DFT results

compound	symmetry	case	theory	remark	result	measured
Ca2Mg4PBi3	No. 156	-	PBEsol	-	volume 27.3 Å³ per atom	-
cubic BaTiO3	Pm-3m	-	r2SCAN	-	bulk modulus 183 GPa	bulk modulus 200 GPa (cubic perovskite)
Zn2SeTe	No. 156	-	Stillinger-Weber (force field)	-	shear modulus (Hill average) 32.73 GPa; Young's modulus (Hill average) 86.16 GPa; elastic constant C11 132.3 GPa; elastic constant C12 63.27 GPa; elastic constant C13 49.13 GPa; elastic constant C33 118.7 GPa	-
AlB2-type TaB2	P6/mmm	-	PBE	-	volume 9.2 Å³ per atom	volume 8.93 Å³/atom (diffraction)
Al3GaO6	No. 146	-	PBE	-	formation energy -2.68 eV per atom	-
In2AlGaS6	No. 1	-	r2SCAN	doubtful	hole mass (harmonic mean over directions) 1.024 m_e	-
Cs2NaBiI6	No. 123	P4/mmm-type order, 33% pairs of dissimilar atoms	HSE06	doubtful: it includes the strain energy of another functional's geometry	energy relative to the Fm-3m order 128.2 meV/atom	-
Zn2SSe	No. 156	-	PET-MAD-S 1.6 (machine-learned potential)	-	volume 21.2 Å³ per atom	-
Li3Hg	Fm-3m	-	PBEsol	doubtful	volume 16.7 Å³ per atom	volume 17.65 Å³/atom (diffraction)
half-Heusler NbFeBi	-	-	r2SCAN	-	formation energy 0.16 eV per atom	-
HfZrO4 (hafnium zirconate)	No. 7	+2.4% uniaxial deformation along [010]	HSE06@PBE	-	calculated band gap 6.06 eV	-
MgNbSc2	No. 25	under 8 GPa pressure	PBEsol	-	lattice constant a 2.932 Å; lattice constant b 4.745 Å; lattice constant c 5.464 Å; density 4.524 g/cm³; mean distance to the nearest neighbour 2.923 Å; mean distance from the Nb site to its 12 nearest neighbours 2.988 Å	-
hcp palladium	No. 194	(10-10) plane strained biaxially by -1%	EAM (force field)	without LO-TO splitting	highest zone-center phonon 213 cm⁻¹	-
InNbO2	R-3m	on the lattice of ErNbO2	PBEsol	doubtful	density of states within about 0.2 eV of the Fermi level 0.750 states/eV per atom	-
Ba2RuSnO6	No. 123	-	MACE-MPA-0 (machine-learned potential)	-	formation energy -2.06 eV per atom	-
rock-salt scandium monoarsenide	-	ε_biax = +2% in the (001) plane, all other strains zero	PBE	-	calculated band gap 0.00 eV	unstrained ScAs (Fm-3m): band gap 0 eV (metallic, no gap)
Ag2MnTlF7	No. 74	-	r2SCAN	-	largest spin moment on one atom 4.480 μB	-
orthorhombic tridymite (silicon dioxide)	No. 20	+0.5% uniaxial deformation along [100]	PBE0@PBE	-	calculated smallest direct gap 8.113 eV	unstrained SiO2 (P42/mnm): optical gap 8.75 eV (single crystal, 290 K, optical absorption threshold)
MoSbI	No. 187	lattice fixed to that of MoAsI	RPBE	-	density of states within about 0.2 eV of the Fermi level 0.865 states/eV per atom	-
Y6WO12	R-3	-	HSE06@PBE	-	calculated smallest direct gap 5.059 eV	-
MgCd3O4	No. 156	+1% uniaxial deformation along [0001]	HSE06@PBE	-	calculated band gap 1.43 eV	-
Ag2O (argentous oxide)	No. 164	lattice fixed to that of Ag2F	revPBE+D3(BJ)	-	density of states at the Fermi level 1.035 states/eV per atom; mean Fermi velocity 1.949 10⁵ m/s; shear modulus (Hill average) 24.53 GPa; Young's modulus (Hill average) 66.14 GPa; elastic constant C11 124.1 GPa; elastic constant C12 63.00 GPa	-
ScLuO3	R3	-	PBEsol	-	electron effective mass 4.34 electron masses	-
Ga7AlN8	P3m1	-1% biaxial strain in the (0001) plane	GFN1-xTB (tight binding)	-	energy relative to the unstrained cell 1.756 meV/atom; mean in-plane stress, positive in tension -2.223 GPa	-
SrYGaO4	I4mm	-	MACE-MPA-0+D3(BJ) (machine-learned potential)	-	volume 12.7 Å³ per atom	-
WMoO6	No. 74	-	r2SCAN	-	volume 14.1 Å³ per atom	-
HgZn3S3Se	P3m1	-	PBEsol	-	formation energy -0.61 eV per atom	-
Sb4Se3S3	No. 31	(010) plane strained biaxially by -2.4%	PBE+D3(BJ)	-	hole mass (harmonic mean over directions) 0.670 m_e; energy relative to the unstrained cell 7.943 meV/atom; mean in-plane stress, positive in tension -2.127 GPa	-
alpha-elemental tin	-	-	rSCAN	-	volume 35.4 Å³ per atom	volume 34.19 Å³/atom (diffraction)
KSrCO3F	P-6m2	-0.75% uniaxial strain along [0001]	PET-MAD-S 1.6+D3(BJ) (machine-learned potential)	-	volume 15.7 Å³ per atom	unstrained KSrCO3F (P-6m2): volume 16.07 Å³/atom (293 K, diffraction)
rutile germanium oxide	No. 136	under 4 GPa pressure	HSE06@PBE	-	calculated smallest direct gap 3.981 eV	GeO2 (rutile, P42/mnm) at ambient pressure: band gap 4.6 eV
PbAl2HfO6	No. 123	-	HSEsol	-	calculated smallest direct gap 4.009 eV	-